When cubic CsPbBr₃ is calculated with GW (G0W0@PBE), the calculated E_g^dir is 2.631 eV. We ran DFT (r2SCAN) on Ti₄W₃IrSi₈ [Pm] (+1% uniaxial strain along [010]) and found that its cell volume per atom is 14.3 A^3/atom. We ran DFT-LDA on Li2PbMgP2O8 [P-3] (-0.8% uniaxial strain along [11-20]) (remark: doubtful) and found that its electron effective mass is 0.72 m0. When Ge3Si3N8 [Pm] (+1% uniaxial strain along [001], other dimensions held) is calculated with DFT (PBEsol), the mean distance to the closest neighbouring atom is 1.774 Å, the minimum first-shell coordination distance d_min of Ge is 1.824 Å and the d_max from Ge to its first coordination shell is 1.887 Å. We ran HSE06@PBE on InGa₂B₃N₆ [P3m1] (at 4.5 GPa) and found that its calculated energy gap is 1.68 eV. We ran DFT (PBE) on LuTaO₄ [P2/c] (+1.5% uniaxial strain along [100]) (remark: doubtful) and found that its hole effective mass m_h* harmonically averaged over directions is 2.671 m0. We ran PET-OMat-S+D3(BJ) (machine-learned potential) on ordered InP₀.₄As₀.₆ [C2] and found that its Debye temperature Θ_D from the average sound velocity is 254.8 K. When Cd5PbS6 [Cm] is calculated with PET-OMat-S (machine-learned potential), the VRH shear modulus G is 11.74 GPa, the aggregate Young's modulus Y (VRH) is 32.58 GPa, the Poisson's ratio from the Hill-averaged bulk and shear moduli is 0.388, the polycrystalline longitudinal sound velocity is 3.649 km s⁻¹, the polycrystalline shear wave velocity is 1.562 km s⁻¹ and the Debye temperature Θ_D from the average sound velocity is 173.8 K. When a two-dimensional crystal of PtPdSe₂S₂ (+0.8% biaxial strain in its plane) is calculated with AM05, the strain energy per atom is 1.453 meV/atom and the avg. in-plane σ_2D (tension > 0) is 1.078 N/m. When Al₃As₂Sb [P3m1] is calculated with DFT (PBE), the electron effective mass is 0.09 m0. When Li2TaNbO6 [R3] (R3 order with 40% unlike pairs) is calculated with DFT-LDA, the mass density is 5.968 g/cm^3, the mean distance to the closest neighbouring atom is 1.895 Å, the cell length a is 5.131 Å and the lattice constant c is 28.10 Å. We ran vdW-DF-cx on La₂CrFeO₆ [P4/mmm] (remark: not the ground state; doubtful: it includes the strain energy of another functional's geometry) and found that its ΔH_f is -2.82 eV atom⁻¹. When rhombohedral WS₂ (-1.2% biaxial strain in the (0001) plane) is calculated with PBE+D3(BJ), the electron effective mass is 0.49 m0. We ran PET-OMat-S (machine-learned potential) on GeSi₅ [P3m1] (+0.75% biaxial strain in the (0001) plane) (remark: without LO-TO splitting) and found that its ω_max(Γ) is 489 cm-1. When GaP [R3̄m] (+1% biaxial strain in the (11-20) plane) is calculated with GFN1-xTB (tight binding), the cell volume per atom is 23.9 A^3/atom. Measurements on unstrained GaP (F-43m) find a volume of 20.24 Å³/atom (diffraction). We ran DFT (PBE) on HfZr3S8 [P1] (-1.6% uniaxial strain along [100]) and found that its d_max from Zr to its first coordination shell is 2.713 Å and its strain averaged over the two transverse directions is 0.330 %. When ordered GaP₀.₂As₀.₆Sb₀.₂ [R3m] is calculated with SevenNet-l3i5 (machine-learned potential), the C44 is 26.43 GPa, the Poisson's ratio from the Hill-averaged bulk and shear moduli is 0.293, the Vickers hardness H_V from an empirical formula is 4.369 GPa, the polycrystalline longitudinal sound velocity is 4.452 km s⁻¹, the polycrystalline shear wave velocity is 2.409 km s⁻¹ and the Debye temperature Θ_D from the average sound velocity is 276.8 K. When CuSnO2 [P4/nmm] is calculated with HSEsol, the calculated energy gap is 0.00 eV. We ran DFT (PBE) on KH [Fm-3m] and found that its Poisson's ratio from the Hill-averaged bulk and shear moduli is 0.199, its polycrystalline longitudinal sound velocity is 4.463 km s⁻¹, its polycrystalline shear wave velocity is 2.736 km s⁻¹ and its Debye temperature Θ_D from the average sound velocity is 315.2 K. We ran rev-vdW-DF2 on AlB₃N₄ [Imm2] and found that its calculated energy gap is 2.73 eV. When alpha-SnO [P4/nmm] is calculated with DFT-LDA, the cell volume per atom is 16.9 A^3/atom. Experimentally, it has a volume of 18.13 Å³/atom (296 K, diffraction). We ran DFT (PBEsol) on In₂CO [P6̄m2] and found that its mass density is 6.973 g/cm^3, its mean distance to the closest neighbouring atom is 2.235 Å, its cell length a is 3.870 Å, its lattice constant c is 4.730 Å and its mean In-site bond distance (CN = 5) is 2.287 Å. When AgAl [P6̄m2] is calculated with DFT (PBEsol), the cell volume per atom is 16.2 A^3/atom. In experiments on AgAl (R-3m), the volume is 17.18 Å³/atom (diffraction). When Al₄N₃P [P6̄m2] is calculated with r2SCAN+D3(BJ), the hole effective mass m_h* harmonically averaged over directions is 1.677 m0.